Computed values

r²SCAN run on Pt₃Co (P4/nmm, tetragonal) finished: net moment = 0.70 μB/atom; vs experiment: Co0.25Pt0.75 (Pm-3m): saturation moment per atom = 0.61 μB
AM05 run on Fe5Ga (P-3m1) finished: net moment = 1.92 μB/atom